DFT results

Task: estimate the r2SCAN result for rhombohedral rubidium copper molybdenum bromide (Rb2CuMo2Br9) in No. 160.
Answer: largest atomic moment 1.89 μB and magnetisation 0.00 T

Q: What does r2SCAN give for La3CrAs5 in P63/mcm?
A: The largest atomic moment is 2.75 μB, the magnetisation is 0.00 T and the size of the spin polarisation at Fermi level is 0.0 %.

Q: What does r2SCAN give for cubic cesium silver technetium bromide (Cs2AgTcBr6) in No. 225?
A: The largest atomic moment is 3.10 μB, the magnetisation is 0.14 T, the size of the spin polarisation at Fermi level is 100 % and the lead of parallel spins over the best other order is 30 meV per magnetic atom.

Task: estimate the r2SCAN+U result for tetragonal iron thorium oxide (Fe2ThO4) in No. 141.
Answer: largest atomic moment 3.38 μB, magnetisation 0.00 T and lead of parallel spins over the best other order -34 meV per magnetic atom

Q: What does r2SCAN give for HfFeH3 in Cmcm?
A: The largest atomic moment is 0.96 μB, the magnetisation is 0.00 T and the lead of parallel spins over the best other order is -77 meV per magnetic atom.

Q: What does r2SCAN+rVV10 give for tetragonal copper manganese telluride (Cu2Mn3Te4) in No. 121?
A: The largest atomic moment is 4.26 μB, the magnetisation is 0.00 T and the lead of parallel spins over the best other order is -230 meV per magnetic atom.

Q: What does r2SCAN+rVV10 give for ScVO3 in Pnma (remark: the magnetic order is undecided)?
A: The largest atomic moment is 1.48 μB, the magnetisation is 0.46 T and the lead of parallel spins over the best other order is 0.0 meV per magnetic atom.

Task: estimate the r2SCAN+U result for tetragonal potassium ferrite (KFeO2) in No. 92.
Answer: largest atomic moment 3.68 μB, magnetisation 0.00 T and lead of parallel spins over the best other order -319 meV per magnetic atom
When KFeO2 (Pbca) is measured, the ordered moment is 3.91 μB (for Fe).

Task: estimate the r2SCAN result for full-Heusler GdPd2Sb.
Answer: largest atomic moment 7.05 μB, magnetisation 0.00 T, size of the spin polarisation at Fermi level 0.0 % and lead of parallel spins over the best other order -4 meV per magnetic atom

Q: What does PBE give for hexagonal intermetallic ZrTi2 in No. 194?
A: The largest atomic moment is 0.77 μB, the magnetisation is 0.22 T, the size of the spin polarisation at Fermi level is 18 % and the lead of parallel spins over the best other order is 1.2 meV per magnetic atom.

Q: What does r2SCAN give for cubic zirconium aluminum oxide (Zr3AlO) in No. 221 (remark: the magnetic order is undecided)?
A: The largest atomic moment is 0.09 μB, the magnetisation is 0.10 T, the size of the spin polarisation at Fermi level is 5 % and the lead of parallel spins over the best other order is 1 meV per magnetic atom.

Task: estimate the r2SCAN result for cubic NaBaMnRuO6 in No. 216.
Answer: largest atomic moment 2.36 μB, magnetisation 0.01 T and size of the spin polarisation at Fermi level 53 %

Task: estimate the r2SCAN+rVV10 result for FeGa2O4 spinel (remark: the magnetic order is undecided).
Answer: largest atomic moment 3.26 μB and magnetisation 0.00 T

Q: What does PBE give for tetragonal vanadium iron arsenide (VFe2As) in No. 139?
A: The largest atomic moment is 1.19 μB, the magnetisation is 0.00 T, the size of the spin polarisation at Fermi level is 0.0 % and the lead of parallel spins over the best other order is -13.8 meV per magnetic atom.

Q: What does r2SCAN give for MnPdGa4 in P42/mmc?
A: The largest atomic moment is 2.67 μB, the magnetisation is 0.00 T, the size of the spin polarisation at Fermi level is 0.0 % and the lead of parallel spins over the best other order is -207 meV per magnetic atom.

Task: estimate the r2SCAN+U result for Na3MoCl6 in P-31c (remark: the magnetic order is undecided).
Answer: largest atomic moment 2.18 μB, magnetisation 0.14 T and lead of parallel spins over the best other order 0.0 meV per magnetic atom

Task: estimate the PBE result for double perovskite La2FeCrO6 in No. 148.
Answer: largest atomic moment 3.63 μB, magnetisation 0.19 T and lead of parallel spins over the best other order -145 meV per magnetic atom

Q: What does r2SCAN give for orthorhombic lithium copper oxide (Li2Cu2O3) in No. 71?
A: The largest atomic moment is 0.57 μB and the magnetisation is 0.00 T.

Task: estimate the r2SCAN result for NiAs-type chromium(II) selenide.
Answer: largest atomic moment 3.71 μB, magnetisation 1.21 T, size of the spin polarisation at Fermi level 100 % and lead of parallel spins over the best other order 25 meV per magnetic atom
Experimentally, it has an ordered moment of 2.9 μB (powder, for Cr, in the basal plane, neutron diffraction).

Q: What does r2SCAN+rVV10 give for trigonal lithium manganese telluride (Li2MnTe2) in No. 164?
A: The largest atomic moment is 4.56 μB, the magnetisation is 0.00 T and the lead of parallel spins over the best other order is -4.2 meV per magnetic atom.

Q: What does r2SCAN+rVV10 give for MnPS4 in C2/m?
A: The largest atomic moment is 3.68 μB, the magnetisation is 0.38 T, the size of the spin polarisation at Fermi level is 100 % and the lead of parallel spins over the best other order is 11 meV per magnetic atom.

Task: estimate the r2SCAN result for rhombohedral lithium chromium manganese arsenide (Li2CrMn2As3) in No. 166.
Answer: largest atomic moment 4.02 μB, magnetisation 0.00 T and lead of parallel spins over the best other order -144.3 meV per magnetic atom

Task: estimate the r2SCAN+U result for CrCl2F in Immm.
Answer: largest atomic moment 2.42 μB, magnetisation 0.00 T and lead of parallel spins over the best other order -20 meV per magnetic atom

Q: What does r2SCAN+U give for Sr2ScUO6 in Fm-3m (remark: the magnetic order is undecided)?
A: The largest atomic moment is 0.87 μB, the magnetisation is 0.00 T and the lead of parallel spins over the best other order is 0.0 meV per magnetic atom.

Task: estimate the r2SCAN result for KCuGaF6 in P4/nmm.
Answer: largest atomic moment 0.72 μB, magnetisation 0.00 T and lead of parallel spins over the best other order -113 meV per magnetic atom

Q: What does r2SCAN give for ThScSi in I4/mmm?
A: The largest atomic moment is 0.28 μB, the magnetisation is 0.11 T, the size of the spin polarisation at Fermi level is 24 % and the lead of parallel spins over the best other order is 3 meV per magnetic atom.

Task: estimate the PBE result for hexagonal chromium ruthenium phosphide (CrRuP) in No. 189.
Answer: largest atomic moment 2.40 μB, magnetisation 0.25 T, size of the spin polarisation at Fermi level 1 % and lead of parallel spins over the best other order -135 meV per magnetic atom

Task: estimate the PBE result for Fe2OBr4 in P1.
Answer: largest atomic moment 3.51 μB and magnetisation 0.00 T

Task: estimate the r2SCAN result for orthorhombic manganese iron arsenide (MnFe2As) in No. 63.
Answer: largest atomic moment 3.85 μB, magnetisation 0.00 T, size of the spin polarisation at Fermi level 0.0 % and lead of parallel spins over the best other order -52.6 meV per magnetic atom

Task: estimate the r2SCAN result for trigonal SrRuSbO6 in No. 149.
Answer: largest atomic moment 1.57 μB, magnetisation 0.00 T and lead of parallel spins over the best other order -24.7 meV per magnetic atom

Task: estimate the PBE result for tetragonal mercury manganese chromium fluoride (HgMnCrF6) in No. 131.
Answer: largest atomic moment 4.14 μB, magnetisation 0.68 T, size of the spin polarisation at Fermi level 8 % and lead of parallel spins over the best other order 6 meV per magnetic atom

Q: What does r2SCAN give for orthorhombic osmium tetrabromide (OsBr4) in No. 65?
A: The largest atomic moment is 1.12 μB, the magnetisation is 0.00 T and the lead of parallel spins over the best other order is -9 meV per magnetic atom.